Computed values

Within r²SCAN+rVV10, Bi$_{3}$AuCs$_{4}$ (space group P2$_{1}$) is found to have a volume of 47.4 Å³/atom.
Within r2SCAN, LaAc3Ni (space group Pm-3m) is found to have a volume of 39.8 Å³/atom.
TiNb2B2 (space group P4/mbm) was studied in r2SCAN, where its volume equals 12.3 Å³/atom.
Within PBE, AgTcTi$_{2}$ (space group P4/mmm) is found to have a volume of 16.3 Å³/atom.
Within r²SCAN+rVV10, BaCd2Pb2 (space group I4/mmm) is found to have a volume of 30.8 Å³/atom.
Measurements on HoIrGe2 (Immm) find a volume of 18.65 Å³/atom (diffraction). HoIrGe2 (space group Immm) was studied in r2SCAN, where its volume equals 18.7 Å³/atom.
Within HSE06, PdK$_{2}$S$_{2}$ (space group Immm) is found to have a volume of 24.4 Å³/atom.
Within PBEsol, PtCoBaGe$_{2}$ (space group I$\bar{4}$m2) is found to have a volume of 20.2 Å³/atom.
Within r2SCAN, Ca$_{4}$OI$_{6}$ (space group P6$_{3}$mc) is found to have a volume of 32.0 Å³/atom.
Within r²SCAN+rVV10, potassium trithiostannate (space group Cmcm) is found to have a volume of 28.6 Å³/atom.
AuNaBr$_{4}$ (space group I4/mcm) was studied in r²SCAN+rVV10, where its volume equals 28.5 Å³/atom.
Within r²SCAN+rVV10, CsTl$_{7}$Te$_{4}$O$_{12}$ (space group P1) is found to have a volume of 20.9 Å³/atom.
Within r²SCAN+rVV10, LuSn2 (space group Cmcm) is found to have a volume of 24.6 Å³/atom.
In the lab, PdAsS (P213) shows a volume of 17.56 Å³/atom (diffraction). Within PBEsol, PdAsS (space group Pca2$_{1}$) is found to have a volume of 17.3 Å³/atom.
Experimentally, KScS2 (R-3m) has a volume of 22.76 Å³/atom (292 K, diffraction). Within r2SCAN, KScS2 (space group R-3m) is found to have a volume of 23.0 Å³/atom.
MgInCN$_{3}$ (space group R3m) was studied in r2SCAN, where its volume equals 11.7 Å³/atom.
Within r2SCAN, SnMg$_{6}$Sc$_{2}$C (space group P3m1) is found to have a volume of 21.5 Å³/atom.
Within r2SCAN, Be3AlN3 (space group R3m) is found to have a volume of 7.9 Å³/atom.
Within HSE06, indium antimonate (space group P2/c) is found to have a volume of 12.0 Å³/atom.
spinel CdGa2O4 (space group Fd-3m) was studied in r2SCAN, where its volume equals 11.4 Å³/atom.
Within r2SCAN, SrAlHO2 (space group Ima2) is found to have a volume of 11.1 Å³/atom.
BST50 (space group Cm) was studied in r²SCANh, where its volume equals 12.4 Å³/atom.
W$_{4}$Ta (space group I4/m) was studied in r2SCAN, where its volume equals 16.2 Å³/atom.
Within r2SCAN, RbP$_{4}$N$_{7}$ (space group Pnma) is found to have a volume of 12.0 Å³/atom.